DFT results

According to HSE06, TlPbF3 [Pm-3m] has a calculated minimum direct band gap of 3.47 eV.
At the HSE06 level, Ba2InTaS6 [P21/c] shows a calculated minimum direct band gap of 1.79 eV.
According to HSE06, Cs16Pb4Hf3O12 [P-43n] has a calculated minimum direct band gap of 2.33 eV, a calculated electronic band gap Eg with SOC included of 2.05 eV, a theoretical density of 5.66 g cm⁻³ and a decomposition energy (negative if stable) of 70 meV/atom.
According to HSE06, pyrite-type SiN2 has a calculated minimum direct band gap of 7.32 eV.
According to r²SCAN, NaZnSb [Pnma] has a calculated minimum direct band gap of 0.67 eV.
At the PBE0 level, SnO2 [Pnma] (no spin) shows a calculated minimum direct band gap of 4.09 eV and a theoretical density of 6.31 g cm⁻³. Experimentally, SnO2 (P42/mnm) has a density of 6.95 g/cm³ (298 K). Experimentally, SnO2 (tetragonal, P42/mnm) has a band gap of 3.6 eV.
According to HSE06+D3, ZnGa2SnAs4 [I-42m] has a calculated minimum direct band gap of 1.19 eV and a theoretical density of 5.57 g cm⁻³.
At the HSE06 level, AsP [R3m] shows a calculated minimum direct band gap of 2.50 eV. When P0.5As0.5 (alloy, Cmce) is measured, the band gap is 0.26 eV (absorption edge from polarised infrared reflection).
According to HSE06, Rb6PdGe4Cl24 [C2/m] has a calculated minimum direct band gap of 2.98 eV and a calculated electronic band gap Eg with SOC included of 2.84 eV.
At the HSE06 level, Tm3O4F [C2/m] (remark: 4f levels left out) shows a calculated minimum direct band gap of 6.01 eV.
According to HSE06, Al4GeSiAs4 [R3m] has a calculated minimum direct band gap of 1.93 eV, a theoretical density of 3.72 g cm⁻³ and a decomposition energy (negative if stable) of 33 meV/atom.
According to HSE06, GeS [C2/m] has a calculated minimum direct band gap of 2.04 eV and a calculated electronic band gap Eg with SOC included of 1.48 eV. Experiment gives GeS (Pnma) a smallest direct gap of 1.6 eV (single crystal, room-temperature absorption) and a band gap of 1.65 eV.
According to HSE06, chalcopyrite MgSiAs2 has a calculated minimum direct band gap of 1.78 eV and a calculated electronic band gap Eg with SOC included of 1.73 eV. In the lab, MgSiAs2 (I-42d) shows an optical gap of 1.83 eV (at an unstated temperature) and a band gap of 1.83 eV.
At the HSE06 level, AuGaO2 [R-3m] shows a calculated minimum direct band gap of 2.95 eV, a calculated electronic band gap Eg with SOC included of 0.98 eV, a theoretical density of 10.30 g cm⁻³ and a decomposition energy (negative if stable) of 31 meV/atom.
At the HSE06 level, Mg4P6ON12 [I-43m] shows a calculated minimum direct band gap of 5.56 eV.
According to HSE06, KNa2CoV2O8 [P-3m1] has a calculated minimum direct band gap of 4.05 eV.
According to HSE06, CdSb2 [P41212] has a calculated minimum direct band gap of 1.20 eV.
According to HSE06, SnGeS2 [P2_1/c] has a calculated minimum direct band gap of 1.71 eV.
According to r2SCAN+U, Li2Ni3TiO8 [P2_12_12_1] has a calculated minimum direct band gap of 0.79 eV.
According to HSE06, RbTl2LaSeS2 [P2_1/m] has a calculated minimum direct band gap of 2.11 eV.
According to HSE06, CdGeO3 perovskite [Pnma] has a calculated minimum direct band gap of 2.94 eV.
At the HSE06 level, Mg2HgAs2 [I41/acd] shows a calculated minimum direct band gap of 0.82 eV.
According to HSE06, Be2Si2C3 [I-4m2] has a calculated minimum direct band gap of 2.44 eV, a theoretical density of 3.01 g cm⁻³ and a decomposition energy (negative if stable) of 175 meV/atom.
At the HSE06 level, Pt8AsS15 [P2/m] shows a calculated minimum direct band gap of 1.53 eV.